At the r2SCAN+rVV10 level, rhombohedral Mo2Zr2C3 [R-3m, no. 166] shows a V/N of 12.9 Å³ per atom.
At the r2SCAN-L level, B2 PdTi (at 7.5 GPa) shows a V/N of 15.2 Å³ per atom. Measurements on PdTi (Pm-3m) at ambient pressure find a volume of 16.08 Å³/atom (diffraction).
At the MS-B86bl level, hexagonal Ag3Ir2Sc3 [P-62m, no. 189] shows a V/N of 18.5 Å³ per atom.
At the MACE-MPA-0 (machine-learned potential) level, trigonal Bi2O3 [P31c, no. 159] ((0001) in-plane biaxial strain of -1.2%) shows a V/N of 16.7 Å³ per atom. Experiment gives unstrained Bi2O3 (P-421c) a volume of 16.91 Å³/atom (diffraction).
At the CHGNet 0.3.0 (machine-learned potential) level, LaAu2Li2 [I4/mmm] (+0.8% biaxial strain in the (001) plane) (remark: doubtful: it relaxed to a cell whose proportions differ from the given one's by over 8%) shows a V/N of 21.2 Å³ per atom.
According to PET-OMat-S (machine-learned potential), Sn5SSe4 [I4/m] has a V/N of 27.2 Å³ per atom.
At the SevenNet-l3i5 (machine-learned potential) level, Ta3CP [Cmcm] shows a V/N of 14.3 Å³ per atom.
According to TPSSh, tetragonal ordered Ba0.5Ca0.5Te [P4/mmm, no. 123] has a V/N of 38.8 Å³ per atom.
At the PET-OMat-S (machine-learned potential) level, monoclinic SnSi5 [P2/c, no. 13] shows a V/N of 22.6 Å³ per atom.
At the SevenNet-0 (machine-learned potential) level, orthorhombic Ti2CaSrO6 [Pmn21, no. 31] shows a V/N of 11.9 Å³ per atom.
According to r²SCAN, monoclinic Ni2Pd2TiHf2Sb4 [Pm, no. 6] (at 8 GPa) has a V/N of 18.0 Å³ per atom.
According to rVV10, triclinic C46H44N6Se2 [P-1, no. 2] has a V/N of 9.7 Å³ per atom.
According to GGA-PBEsol, tetragonal Al4V5 [I4/mmm, no. 139] has a V/N of 13.9 Å³ per atom.
According to GGA-PBEsol, trigonal In3PAsSb [P3m1, no. 156] has a V/N of 29.3 Å³ per atom.
At the HSE06+D3(BJ) level, urea phase IV (CH4N2O) (at 2 GPa) shows a V/N of 7.5 Å³ per atom.
At the GGA-PBEsol level, hexagonal PtCo4Fe [P6/mmm, no. 191] shows a V/N of 11.5 Å³ per atom.
According to PET-OMAD-S (machine-learned potential), trigonal GeSi11 [P31m, no. 157] has a V/N of 20.2 Å³ per atom.
According to GGA-PBEsol, monoclinic BiSn2Pd8 [C2/m, no. 12] (+1.6% [100] uniaxial strain) has a V/N of 16.6 Å³ per atom.
According to HSE, monoclinic Cd3S2Te [Cm, no. 8] ((001) in-plane biaxial strain of +4.5%) has a V/N of 30.1 Å³ per atom.
According to GGA-PBEsol, tetragonal AuRh6Co [P4/mmm, no. 123] (remark: not the ground state) has a V/N of 13.6 Å³ per atom.
According to r²SCAN, hexagonal SnGaPt2Mg4 [P-6m2, no. 187] has a V/N of 18.6 Å³ per atom.
According to Stillinger-Weber (force field), orthorhombic Zn2HgCdS4 [Fmm2, no. 42] has a V/N of 22.2 Å³ per atom.
According to rev-vdW-DF2, trigonal Pt3Sn2S4Se6 [P3m1, no. 156] has a V/N of 21.7 Å³ per atom.
At the r²SCAN level, rhombohedral SnCuO3 [R-3, no. 148] shows a V/N of 11.3 Å³ per atom.